Computed values

In the lab, unstrained Ca2PI (R-3m) shows a volume of 29.75 Å³/atom (diffraction). With PET-OMat-S+D3(BJ) (machine-learned potential), we obtain for Ca₂PI [R-3m] (ε_biax = -1.6% in the (11-20) plane) a volume of 27.8 Å³/atom. In experiments on LaCd (Pm-3m), the volume is 29.89 Å³/atom (diffraction). Calculations on CsCl-type LaCd [Pm-3m] with LDA yield a volume of 27.7 Å³/atom. Experimentally, TaC (Fm-3m) at ambient pressure has a volume of 11.04 Å³/atom (diffraction). Calculations on rock salt tantalum carbide [Fm-3m] (at 15 gigapascals) with PBE yield a volume of 10.8 Å³/atom. Measurements on ZrNCl (R-3m) find a volume of 17.29 Å³/atom (diffraction). With optB88-vdW, we obtain for β-zirconium nitride chloride a volume of 17.4 Å³/atom. With PET-OMAD-S (machine-learned potential), we obtain for K4HI3 [Pm-3m] a volume of 40.2 Å³/atom. With PBE, we obtain for Al2SbP [P-4m2] a volume of 25.1 Å³/atom. With SCAN, we obtain for ordered Ge₀.₅Si₀.₅C [R3m] (ε_biax = +1.6% in the (0001) plane) a volume of 12.0 Å³/atom. In experiments on ZrRu (Pm-3m), the volume is 17.16 Å³/atom (diffraction). Calculations on B2 ZrRu [Pm-3m] with r2SCAN yield a volume of 17.3 Å³/atom. Experiment gives unstrained LiNbO2 (P63/mmc) a volume of 9.66 Å³/atom (diffraction). With PBEsol, we obtain for lithium niobite [P6₃/mmc] (ε_biax = +1.5% in the (0001) plane) a volume of 9.6 Å³/atom. With GFN1-xTB (tight binding), we obtain for chalcopyrite GaAlAs2 [I-42d] a volume of 22.8 Å³/atom. Experiment gives unstrained ZnS (F-43m) a volume of 19.84 Å³/atom (diffraction). Calculations on zinc blende ZnS [F-43m] (ε_biax = -0.8% in the (001) plane) with rev-vdW-DF2 yield a volume of 19.7 Å³/atom. When LiGaO2 (Pna21) is measured, the volume is 10.75 Å³/atom (diffraction). With PBE, we obtain for alpha-lithium gallate a volume of 9.2 Å³/atom. With PBE, we obtain for AlB₂As₃ [I-4m2] a volume of 17.0 Å³/atom. Measurements on Au (Fm-3m) at ambient pressure find a volume of 16.88 Å³/atom (293 K, diffraction). With r2SCAN, we obtain for Au [Fm-3m] (at 2 GPa) a volume of 17.3 Å³/atom. Calculations on AlYN₂ [P3m1] (at 1.5 gigapascals) with PET-OMAD-S (machine-learned potential) yield a volume of 13.9 Å³/atom. Experimentally, SrSe (Fm-3m) has a volume of 30.23 Å³/atom (diffraction). With PBE, we obtain for rock salt strontium selenide a volume of 31.4 Å³/atom. In the lab, BaAg2S2 (P-3m1) shows a volume of 23.97 Å³/atom (diffraction). With r2SCAN, we obtain for BaAg2S2 [I4/mmm] a volume of 22.7 Å³/atom. As measured, unstrained TiC (Fm-3m) has a volume of 10.13 Å³/atom (diffraction). With PBEsol, we obtain for rock salt titanium carbide [Fm-3m] (ε_biax = -0.8% in the (001) plane) a volume of 9.8 Å³/atom. In the lab, Ca3BN3 (P4/mmm) shows a volume of 14.78 Å³/atom (diffraction). Calculations on Ca₃BN₃ [P4/mmm] with MS2 yield a volume of 14.7 Å³/atom. Calculations on half-Heusler LuPtSb [F-43m] with PET-OMAD-S (machine-learned potential) yield a volume of 22.5 Å³/atom. With PET-OMAD-S (machine-learned potential), we obtain for GaYN₂ [P-4m2] (ε_biax = -1% in the (001) plane) a volume of 14.3 Å³/atom. Experiment gives Ba2N (R-3m) at ambient pressure a volume of 35.03 Å³/atom (293 K, diffraction). Calculations on dibarium nitride [R-3m] (at 1 gigapascals) with r2SCAN+rVV10 yield a volume of 33.2 Å³/atom. Calculations on Zn₂MgO₃ [I4/mmm] with r2SCAN yield a volume of 9.6 Å³/atom. Calculations on Sb₃AlP₄ [P-4m2] with r2SCAN yield a volume of 25.9 Å³/atom.